TmCsS2 in P63/mmc, no. 194 / DFT-HSE06 (remark: 4f levels left out) / calculated E_gap: 3.08 eV
IrK2Rb2O4 in C2/m, no. 12 / DFT-r2SCAN / calculated E_gap: 1.05 eV
PaLaSe4 in P4/mmm, no. 123 / DFT-HSE06 / calculated E_gap: 0.79 eV
Ag2BaS2 in I41/amd, no. 141 / DFT-HSE06 / calculated E_gap: 3.07 eV
EuAg2NaF8 in I422, no. 97 / DFT-HSE06 / calculated E_gap: 2.82 eV
Ni3Cu3Zn in P63/m / DFT-r2SCAN / calculated E_gap: 0.00 eV
CdMnAl4Se8 in P-4 / DFT-HSE06 / calculated E_gap: 3.18 eV
BiPSe4 in C2/c / DFT-HSE06 / calculated E_gap: 1.23 eV
CuFe2F8·2H2O in C2/c / r2SCAN+U / calculated E_gap: 2.23 eV
OsAgRbBr6 in C2, no. 5 / DFT-HSE06 / calculated E_gap: 1.38 eV
Nb2Sr3O8 in R-3m, no. 166 / DFT-HSE06 / calculated E_gap: 5.82 eV
Ba2MnRuO6 in C2/m / DFT-HSE06 / calculated E_gap: 1.43 eV
InCdAgCl6 in P-31c, no. 163 / r2SCAN+rVV10 / calculated E_gap: 2.33 eV
TcRb2Br5Cl in I4mm, no. 107 / DFT-HSE06 / calculated E_gap: 2.66 eV
Ba3GeN in C2/m, no. 12 / DFT-HSE06 / calculated E_gap: 0.40 eV
Co2Na5S4Br in I4mm, no. 107 / DFT-HSE06 / calculated E_gap: 3.61 eV
CaYAsS in R3m / DFT-HSE06 / calculated E_gap: 0.99 eV
NpCuTlTe3 in Cmcm, no. 63 / DFT-HSE06 / calculated E_gap: 1.07 eV
Sb2Te3 in Fdd2, no. 43 / DFT-HSE06 / calculated E_gap: 0.21 eV; vs measured: Sb2Te3 (rhombohedral tetradymite-type, R-3m): band gap = 0.26 eV (4.2 K, tunnelling spectroscopy)
MoMnNaF6 in P-31c, no. 163 / r2SCAN+U / calculated E_gap: 4.00 eV
RhPrGe in Pnma, no. 62 / DFT-r2SCAN (remark: 4f levels left out) / calculated E_gap: 0.00 eV
Ni4Mg4Y3 in Immm, no. 71 / DFT-r2SCAN / calculated E_gap: 0.00 eV
beta-SnLi2O3 / DFT-HSE06 / calculated E_gap: 5.10 eV
C38H30Cl2O2P2Ru in P-1, no. 2 / r2SCAN+rVV10 / calculated E_gap: 2.81 eV